Simulation summary

GeSiN2O (space group P1, no. 1) by mBJ => calculated maximum gap around the Fermi energy 5.444 eV, calculated HOMO-LUMO gap 5.444 eV
W4Re (100) surface (space group C2/m, no. 12), film thickness 19.4 Å by PET-MAD-S 1.6 (machine-learned potential) => surface energy γ 3.83 J/m2
Rb6PAs (space group P-6m2, no. 187) by PET-OMAD-S (machine-learned potential) => formation energy from the elements -0.21 eV atom⁻¹
matlockite-type BaFCl (100) surface (space group P4/nmm, no. 129), film thickness 6.5 Å by DFT (PBEsol) => surface energy γ 0.49 J/m2
Ge2ScSbTe5 (space group Cm, no. 8) by hybrid DFT (HSE06) => calculated bandgap 0.79 eV
Cu2GeSe3 (010) surface (space group Cc, no. 9), film thickness 11.8 Å by DFT (LDA) => E_vac − E_VBM 4.98 eV
SrGaSiH (11-20) surface (space group P3m1, no. 156), film thickness 6.3 Å by rSCAN => E_vac − E_VBM 4.03 eV
GeSi15 (space group Amm2, no. 38), neutral silicon vacancy (site 7 of 8), 32-atom simulation cell, Ge-rich chemical potentials by DFT (r2SCAN) => formation enthalpy 3.77 eV
Mg (space group R-3m), (11-20) surface, 9.6 Å film by DFT (PBE) => surface energy γ 0.74 J/m2; vs measured: Mg (P63/mmc): mean surface energy 0.79 J/m²
CsRbB2C14 (space group Cm, no. 8), neutral boron self-interstitial, 36-atom supercell by DFT (PBEsol) => maximum host-atom displacement 0.704 Å
NaCl-type HfC, substitutional scandium impurity at the hafnium site, substitution level 1/16 by DFT (LDA) => ΔE_sub 1.10 eV
ZrO2 (space group P4_2/nmc, no. 137) by DFT (PBE) => average volume per atom 11.5 Å³ per atom; vs measured: volume 11.13 Å³/atom (diffraction)